Calculated properties

As2O3 (space group R3m), -3% uniaxial strain along [1-100] / rVV10 (remark: doubtful: it relaxed to a cell whose proportions differ from the given one's by over 8%) / volume 17.9 A^3/atom [experiment: unstrained As2O3 (P21/c): volume 15.41 Å³/atom (diffraction)]
ScSb (space group P63/mmc, #194), started as NiAs type / MS1 / volume 26.1 A^3/atom [experiment: ScSb (Fm-3m): volume 24.87 Å³/atom (diffraction)]
Zr3GaC (space group Cmcm, #63) / LDA (remark: doubtful: it includes the strain energy of another functional's geometry) / ΔEf -0.72 eV atom⁻¹
Pb4SSe2Te (space group F222, #22) / HSE06 / computed minimum direct band gap 0.533 eV
MnRuCo3Ni3 (space group Amm2, #38) / PET-OMat-S (machine-learned potential) / lowest zone-centre optic mode frequency (negative when imaginary) 118.5 cm⁻¹
Ca2CuWO6 (space group C2/m, #12) / HSE06 / net magnetic moment μ 0.10 μB per atom
IrAuS4 (space group P2/m, #10), +0.75% biaxial strain in the (001) plane / PBEsol / computed minimum direct band gap 0.886 eV
Hg2Be5S7 (space group I-4m2, #119) / HLE17 / computed minimum direct band gap 1.614 eV
2H-TaTe2 / r2SCAN+rVV10 / mean density of states in a window of roughly ±0.2 eV centred on EF 0.891 states/eV per atom / energy relative to the 1T phase -6.40 meV per atom
Cu5Al3 (space group P3m1, #156) / PBEsol (remark: without LO-TO splitting) / highest-frequency Γ mode without LO–TO splitting 333 cm⁻¹
MgHfRh4Zn2 (space group P4/mmm) / LDA (remark: doubtful: it includes the strain energy of another functional's geometry) / ΔEf -0.66 eV atom⁻¹
BiSeBr (space group P63mc, #186) / LDA / computed minimum direct band gap 1.111 eV [experiment: BiSeBr (Pnma): smallest direct gap 1.54 eV (film, room-temperature photoluminescence peak)]
cubic KCdF3, on the lattice of RbCdF3 / DD-r2SCANH / energy at which optical absorption first reaches 10 per micrometre 10.06 eV / reflectance R at λ = 589 nm 2.293 % / 589 nm refractive index 1.357 / optical extinction coefficient at a wavelength of 589 nm 0.000 / 193 nm refractive index 1.407 / optical extinction coefficient at a wavelength of 193 nm 0.000 [experiment: unstrained KCdF3 (Pnma): refractive index 1.46 (at 589 nm)]
Ga3Al3P4Sb2 (space group P3m1, #156) / HLE17 (remark: doubtful: the gap is so narrow that the bands may be inverted) / hole effective mass mh* harmonically averaged over directions 0.252 m_e
Au6InSn (space group P-6m2, #187) / PBEsol / mean density of states in a window of roughly ±0.2 eV centred on EF 0.335 states/eV per atom
TaWAl10 (space group P312, #149) / PET-OMat-S (machine-learned potential) / polycrystalline shear modulus in the Voigt-Reuss-Hill approximation 89.93 GPa / E_VRH 212.8 GPa / C11 211.7 GPa / C12 46.36 GPa / C13 64.40 GPa / C33 238.7 GPa